DFT-r2SCAN predicts that Cu₃Mg₂Zn (space group P6₃/mmc) has a net magnetic moment μ of 0.00 μ_B/atom.
DFT-r2SCAN gives the (100) Al₄CaO₈Pb surface (space group P2₁) a VBM depth below vacuum of 4.49 eV.
DFT-PBEsol gives a neutral Tb vacancy in Tb2Ir2Hg (space group C2/c) (remark: 4f moments left out) a total magnetic moment difference (cell with one vacancy minus perfect cell) of 0.00 μB.
DFT-PBEsol gives LiRh₂Si₂ (space group P4/mbm) a formation energy from the elements of -0.81 eV per atom.
a learned potential, harmonic, on a structure that the potential relaxed and DFT didn't predicts that Br₂ClCsPb (space group Cmcm) (element: Cl) has a MLIP-predicted lowest ω_opt(Γ) (< 0 if imaginary) of 27 cm^-1, an ω_max(Γ) (MLIP, no LO-TO splitting) of 224 cm^-1, a lowest phonon frequency at cell-doubling wavevectors from a machine-learning potential (negative if imaginary) of 18 cm^-1, an imaginary soft-mode frequency from an ML potential (most negative value, 0 if none) of 0 cm^-1, an upper limit of the phonon spectrum predicted by an ML potential of 224 cm^-1 and a mean phonon frequency ⟨ω⟩ (MLIP) of 80 cm^-1.
DFT-r2SCAN gives lanthanum oxyselenide (space group P3̄m1) a computed E_gap of 2.76 eV.
band alignment in G0W0 (on r2SCAN's bands) predicts that the (0001) HgO₈Re₂ surface (space group P3̄m1) has a G₀W₀ ionisation potential (IP) of 10.24 eV and an E_vac − E_CBM (G0W0, most stable face) of 4.58 eV.
DFT-r2SCAN gives BaO₁₂Sr₃Ti₄ (space group I4mm) (remark: no self-trapped carrier was found) a self-trapping energy EST for electrons of 0.00 eV and a self-trapping energy EST of an electron polaron on a metal or metalloid atom of 0.00 eV.
When LuVO4 (I41/amd) is measured, the band gap is 3.79 eV (normal-incidence reflectance maximum). DFT-HSE06 gives scheelite-type lutetium vanadate a computed smallest direct gap of 4.18 eV.
r2SCAN+rVV10 predicts that Al₈Pd₄Y (space group I4/mmm) has a bulk modulus of 136 GPa.
r2SCAN+rVV10 predicts that the (201̄) Na₂S₃Zn₂ surface (space group C2/c) has a VBM depth below vacuum of 4.94 eV.
DFT-r2SCAN gives B₂₄O₄₈Sc₇Ta (space group P1) a density ρ of 2.81 g/cc, a formation energy ΔEcp relative to the most competing phases of 76 meV/atom and a cohesive energy of 6.82 eV per atom.
DFT-r2SCAN predicts that IrB2 (space group Pmmn) has a bulk modulus of 291 GPa.
DFT-r2SCAN gives the (101) Ni₂Pd surface (space group Immm) a surface energy σ of 1.68 J m-2.
the study of a defect (r2SCAN+rVV10, along one configuration coordinate) gives a bismuth-for-tellurium substitution in ordered Mg₀.₂₅Cd₀.₇₅Te (space group Amm2) a FWHM of the defect emission band at room temperature of 0.27 eV and a defect electron-phonon coupling strength (Huang-Rhys S) of 16.1.
a fit to the RPA's screening (on r2SCAN's bands) predicts that indium trichloride (space group Cmcm) has a reciprocal screening length of 1.19 Å⁻¹.
the study of doping limits (r2SCAN+rVV10, against HSE06's band edges) gives trigonal GST147 an upper limit of the Fermi level under n-type doping, measured down from the CBM of 0.534 eV and a p-type Fermi-level pinning energy above the valence-band maximum of -0.08 eV.
r2SCAN, with faces that a learned potential relaxed and DFT didn't gives O₁₃Te₅Yb₂ (space group P1̄) a nanoparticle formation energy ΔEf at a size of 5 nm, using slab models relaxed only with a machine-learned interatomic potential of -1.666 eV per atom.
DFT-r2SCAN gives CSi₃Ti₅ (space group P6₃/mcm) a density ρ of 4.50 g/cc, a formation energy ΔEcp relative to the most competing phases of -9 meV/atom, a cohesive energy of 5.87 eV per atom and a Fermi-level density of states of 0.56 per eV per atom.
r2SCANh predicts that Bi₇Lu₈O₃₂V (space group C2) has a computed E_gap of 2.09 eV.
DFT-HSE06 gives mullite-type Al₅BO₉ a formation energy from the elements of -3.07 eV per atom.
Experiment gives PdBi (P63/mmc) a density of 11.88 g/cm³ (sobolevskite, X-ray density). DFT-r2SCAN predicts that PdBi (space group P63/mmc) has a density ρ of 11.57 g/cc, a formation energy ΔEcp relative to the most competing phases of -47 meV/atom, a cohesive energy of 3.49 eV per atom and a Fermi-level density of states of 0.42 per eV per atom.
DFT-r2SCAN gives BaY7Mo8F48 (space group R-3) a density ρ of 3.58 g/cc, a formation energy ΔEcp relative to the most competing phases of 69 meV/atom, a cohesive energy of 5.29 eV per atom and a Fermi-level density of states of 0.34 per eV per atom.
DFT-r2SCAN predicts that CaO₅V₃ (space group Cmcm) has a largest atomic magnetic moment of 1.66 μB, a volume magnetization μ0M of 0.00 T and an energy gain of the FM state over the most stable alternative spin configuration of -123 meV per magnetic atom.